Computed values

When TaGe (space group F-43m) (at 4 GPa) is calculated with PET-OMAD-S (machine-learned potential) (remark: without LO-TO splitting), the highest phonon wavenumber at q = 0 (without LO–TO splitting) is 260 1/cm.
When Pb$_2$KCsI$_6$ (space group P4/mmm) is calculated with PBEsol, the reciprocal of the direction-averaged inverse hole effective mass is 0.116 m₀.
When Mn$_3$Sr$_4$Li$_2$P$_6$ (space group Cmcm) is calculated with PBE, the computed k-mesh bandgap (can be wider than the actual bandgap, values under 0.1 eV given as 0) is 0.00 eV.
We ran GFN1-xTB (tight binding) on AlGa$_2$As$_3$ (space group I-4m2) (+2% strain applied along the [110] axis) and found that its average volume per atom is 23.4 A^3/atom.
When AlGaO$_3$ (space group Pm-3m) is calculated with LDA, the average volume per atom is 9.4 A^3/atom.
We ran PBEsol on RuMoTi$_2$ (space group P2/m) and found that its average volume per atom is 14.8 A^3/atom.
When Ta2W2Ge3Si5 (space group Pm) (+2.4% uniaxial strain along [001]) is calculated with r2SCAN, the longest Ge–X distance (X = first-shell neighbor) is 2.813 Å and the mean strain normal to the load axis is -0.284 %.
We ran MACE-MPA-0 (machine-learned potential) on Pd$_4$PtFeMn$_2$ (space group Pmm2) (remark: not the ground state; without LO-TO splitting) and found that its highest phonon wavenumber at q = 0 (without LO–TO splitting) is 225 1/cm.
We ran PBE on La$_2$RuBiO$_6$ (space group R3) (under 5 GPa) and found that its magnetic moment is 0.10 μB per atom.
We ran vdW-DF-cx on WVSe4 (space group P-6m2) (-2.25% uniaxial strain along [1-100]) and found that its magnetic moment is 0.14 μB per atom.
We ran LDA on VTaO$_4$ (space group Cmmm) (ε$_{biax}$ = +1.6% in the (001) plane) and found that its Fermi-level density of states is 0.499 states/eV per atom, its degree of spin polarisation around E$_F$ is 85.72 % and its maximum site-projected spin moment is 1.400 Bohr magnetons.
When AlGaPAs (space group C2) is calculated with GFN1-xTB (tight binding), the total-energy difference E − E(ordered P-4m2) is -14.42 meV per atom.
We ran SevenNet-l3i5 (machine-learned potential) on FeMn$_3$F$_8$ (space group P2/m) and found that its min. optical phonon freq. at Γ (imag. as negative) is 61.76 1/cm.
We ran LDA on FeCoSn2 (space group P21) and found that its magnetic moment is 0.32 μB per atom.
When Sn2GeSi (space group C2/m) (+1.5% biaxial strain in the (100) plane) is calculated with LDA, the E$_{strain}$ is 4.996 meV per atom and the half-trace of the in-plane stress tensor (compression negative) is 1.970 GPa.
When NiBNP (space group P-6m2) is calculated with MACE-MPA-0 (machine-learned potential) (remark: doubtful: it includes the strain energy of another functional's geometry), the formation energy per atom is 0.26 eV per atom.
When chalcopyrite copper indium diselenide is calculated with PET-OMat-S (machine-learned potential), the average volume per atom is 25.4 A^3/atom. Experimentally, it has a volume of 24.24 Å³/atom (diffraction).
When Cd3HgTe4 (space group Pm) (-1.5% uniaxial strain along [010]) is calculated with Stillinger-Weber (force field), the E$_{strain}$ is 1.261 meV per atom and the σ (uniaxial, tension positive) is -0.778 GPa.
When Sn$_3$Ge (space group P-4m2) (ε$_{biax}$ = -2.4% in the (001) plane) is calculated with PW91 (remark: without LO-TO splitting), the highest phonon wavenumber at q = 0 (without LO–TO splitting) is 208 1/cm.
When Be3MnCoZn3 (space group P-4m2) is calculated with LDA, the average volume per atom is 10.2 A^3/atom.
When GeSi$_6$C (space group P1) (in the unit cell of SnSi$_6$C) is calculated with vdW-DF-cx, the DOS near E$_F$ (about ±0.2 eV) is 0.082 states/eV per atom.
We ran PBE on GaInCu$_2$O$_4$ (space group Pnnm) (ε$_{biax}$ = +1% in the (100) plane) and found that its electron effective mass m* is 0.44 m₀.
We ran r2SCAN+D3(BJ) on SnZrSe$_4$ (space group P-3m1) (ε$_{biax}$ = -1% in the (0001) plane) and found that its average volume per atom is 25.5 A^3/atom.
We ran PBE+D3(BJ) on Al$_2$SeS (space group P-3m1) and found that its mass density is 2.987 g/cc, its average nearest-neighbor distance is 2.382 Å, its unit-cell edge length a is 3.636 Å, its unit cell dimension c is 16.02 Å and its avg. NN distance at the Al site (4 neighbors) is 2.428 Å.